Computed values

With SOGGA, we obtain for barium zinc bismuth phosphide (Ba2Zn4Bi3P) (#21) ((001)-plane biaxial strain: +3%) a V/N of 25.8 A^3/atom. With PET-MAD-S 1.6 (machine-learned potential), we obtain for ordered Ga0.25Al0.75N (#166) ((0001)-plane biaxial strain: -1%) a V/N of 8.4 A^3/atom. Calculations on ordered Cd0.75Zn0.25Se0.25Te0.75 (#160) with GGA-PBEsol yield a V/N of 31.0 A^3/atom. In experiments on unstrained BaS3 (P21212), the volume is 24.16 Å³/atom (diffraction). With r²SCAN, we obtain for BaS3 (Aea2) (+1.2% uniaxial strain along [010]) a V/N of 28.6 A^3/atom. With r²SCAN, we obtain for TaNb2Rh3 (P4/mmm) a V/N of 15.6 A^3/atom. Calculations on TiZn5Sb (P4/mmm) with WC yield a V/N of 16.8 A^3/atom. Calculations on gallium aluminum antimonide (GaAl5Sb6) (#21) with GGA-PBEsol yield a V/N of 29.1 A^3/atom. Experiment gives PdF4 (Fdd2) a volume of 12.57 Å³/atom (diffraction). With r²SCAN, we obtain for PdF4 (palladium(IV) fluoride) (#109) a V/N of 12.6 A^3/atom.